Simulation summary

trigonal ZnGeN2 in P3m1, trigonal; r²SCAN+D3(BJ); mean atomic volume: 11.5 Å3/atom [experiment: ZnGeN2 (Pna21): volume = 11.40 Å³/atom (diffraction)]
4H-Ge; GFN1-xTB (tight binding); mean atomic volume: 24.4 Å3/atom [experiment: Ge (Fd-3m): volume = 22.63 Å³/atom (diffraction)]
hexagonal antiperovskite NaBa3N; optB88-vdW; formation energy: -0.51 eV per atom
hexagonal WSbF in P-6m2, hexagonal, P = 1 GPa; LDA (VWN); density of states within about 0.2 eV of the Fermi energy: 1.071 states/eV per atom
AgCuS in P4/nmm, at 8 GPa; LDA; theoretical band-gap energy: 0.00 eV [experiment: AgCuS (room-temperature orthorhombic (beta), Cmc21) at ambient pressure: band gap = 1.25 eV (powder, 300 K, diffuse reflectance)]
cubic LaPb3 in Pm-3m, cubic; PBE; mean atomic volume: 31.2 Å3/atom [experiment: volume = 29.52 Å³/atom (diffraction)]
rhombohedral MgCd4O5 in R3m, rhombohedral; r2SCAN; electron band mass: 0.10 m_0
kappa-Ga2O3 in Pna21; r2SCAN; mass density: 6.132 g/cm³; mean nearest-neighbor separation: 1.872 angstrom; a-axis length: 5.043 angstrom; unit-cell edge length b: 8.673 angstrom; cell parameter along the c axis: 9.285 angstrom; average first-shell bond length around the Ga site: 1.982 angstrom [experiment: a = 2.904 Å (ε, pseudo-hexagonal cell, on the paper's own axes); Ga2O3 (α, R-3c): density = 6.4 g/cm³]
tetragonal SrAg2Zn2 in I4/mmm, tetragonal; revPBE (remark: doubtful: it relaxed to a cell whose proportions differ from the given one's by over 8%; without LO-TO splitting); highest-frequency Γ mode without LO–TO splitting: 195 cm-1
tetragonal CuTl5Se8 in P-42m, tetragonal; LDA (remark: doubtful); elastic stiffness coefficient c44: 20.59 GPa; VRH Poisson's ratio: 0.311; polycrystalline longitudinal elastic wave velocity vl: 2.599 km/s; polycrystalline shear wave velocity: 1.360 km/s; Debye temperature from elastic constants: 149.9 K
cubic CsCaBr3; HSE06@PBE; theoretical band-gap energy: 5.68 eV
Al2AsP in R3m; PBEsol; a-axis length: 3.942 angstrom; cell parameter along the c axis: 38.63 angstrom; mass density: 3.064 g/cm³; mean nearest-neighbor separation: 2.398 angstrom; distance from phosphorus to the closest atom in its first coordination shell: 2.370 angstrom; distance from phosphorus to the furthest atom in its first coordination sphere: 2.397 angstrom
InLiO in C2/m; r2SCAN; density of states within about 0.4 eV of the Fermi energy: 0.117 states/eV per atom
trigonal PtS2 in P-3m1, trigonal, ε_[1-100] = +3%, uniaxial; optB88-vdW; mean atomic volume: 18.9 Å3/atom [experiment: unstrained PtS2 (P-3m1): volume = 18.26 Å³/atom (diffraction)]
NbAs in I41md; MACE-MPA-0 (machine-learned potential); formation energy: -0.65 eV per atom
GeSb2Se2Te2, sheet, +2.25% uniaxial strain along a shortest lattice vector; HSE06 (remark: doubtful: the k-points may have missed a band edge, or a crossing of bands); theoretical band-gap energy: 0.89 eV